(CNCl)(CO2)2 (P3m1) was studied in r²SCAN+D4, where its theoretical direct gap Eg^dir equals 6.79 eV.
Mn₂TaO₃F₃ (P2₁) was studied in r²SCAN+U, where its maximum magnetic moment on an individual atom equals 4.16 μ_B, its magnetic polarization J equals 0.00 T and its lowest energy among non-FM spin configurations, referenced to FM equals -19.2 meV per magnetic atom.
Mg5CdS6 (P3m1) was studied in r²SCANh, where its ΔEf equals -1.54 eV atom⁻¹.
the calcium molybdenum oxide Ca₂MoO₄ (C2/m) was studied in r²SCAN, where its theoretical direct gap Eg^dir equals 0.66 eV.
LaB3O6 (C2/c) (gap: HSE06, wavelength: 589, thickness: 500) was studied in r²SCAN with independent particles and HSE06's gap, at 589 nm, where its 589 nm refractive index equals 1.72 and its optical birefringence at 589 nm equals 0.073. Experimentally, it has a refractive index of 1.769 (monoclinic, single crystal, at 589 nm, middle principal value).
the sodium bismuth cadmium oxide Na₃BiCdO₅ (P-1) was studied in r²SCAN, where its ΔEf equals -1.47 eV atom⁻¹.
Rb2WBr6 (P4/mnc) was studied in r²SCAN+U+rVV10, where its largest altermagnetic splitting between spin-up and spin-down bands equals 0.04 eV and its energy of the lowest non-altermagnetic order relative to the lowest altermagnetic order equals 2.0 meV per magnetic atom.
manganese metatitanate-II was studied in PBE+U, where its energy of the lowest non-altermagnetic order relative to the lowest altermagnetic order equals 0.8 meV per magnetic atom and its largest altermagnetic splitting between spin-up and spin-down bands equals 0.12 eV.
Within r²SCAN, YTe2 (P4/nmm) is found to have a cell volume per atom of 29.4 Å³/atom.
Within r²SCAN, intermetallic HfNi₄Ga₃ (Im-3m) is found to have a magnetization M of 0.00 μ_B/atom.
Li₅La₆O₆I₁₃ (Cm) was studied in r²SCAN, where its magnetization M equals 0.00 μ_B/atom.
Within PBEsol, ZnTh₂HfP₂N₈ (C2) is found to have a theoretical VBM–CBM gap of 1.79 eV.
Within r²SCAN+U, Ra₂VSi₂O₇Br (P4bm) is found to have a cell volume per atom of 16.1 Å³/atom.
NaLu5C2O4 (Cmmm) was studied in r²SCAN, where its cell volume per atom equals 13.4 Å³/atom.
Within r²SCAN+rVV10, NaGeCl₃ (P2₁3) is found to have a cell volume per atom of 26.1 Å³/atom.
intermetallic ScMgAg (I4mm) was studied in r²SCAN, where its bulk elastic modulus equals 64 GPa.
the manganese bromide Mn₇Br₁₃ (P3) was studied in r²SCAN+U+rVV10, where its ΔEf equals -1.12 eV atom⁻¹.
Within r²SCAN, the iron zirconium nitride Fe₄ZrN₅ (P3m1) is found to have a ΔEf of -0.48 eV atom⁻¹.
RbLa₂I₄Br (I4/mcm) was studied in HSE06+D3, where its cell volume per atom equals 34.5 Å³/atom.
the lithium platinum aluminum oxide LiPt₂AlO₆ (R3) was studied in r²SCAN+rVV10, where its theoretical VBM–CBM gap equals 2.46 eV.
the magnesium nickel silicide Mg₂NiSi (P6₃/mmc) was studied in r²SCAN, where its ΔEf equals -0.28 eV atom⁻¹.
UMoTcSb (F-43m) was studied in PBE, where its ΔEf equals 0.09 eV atom⁻¹.
Within RPBE, the titanium nickel silicide TiNiSi (P-62m) (compare: structure) is found to have a RPBE equilibrium volume of 13.51 Å³/atom, an energy of formation E_f at the RPBE level of -0.782 eV atom⁻¹ and a largest magnetic moment on any atom in GGA-RPBE of 0.00 μ_B. Experimentally, TiNiSi (Pnma) has a volume of 13.19 Å³/atom (diffraction).
Within r²SCANh, Sr₂SiS₄ (P2₁/m) is found to have a theoretical direct gap Eg^dir of 4.20 eV and a density of 3.20 g/cm3. When it is measured, the band gap is 4.35 eV (monoclinic P21/m, powder, diffuse reflectance) and the density is 3.18 g/cm³ (monoclinic, direct density measurement).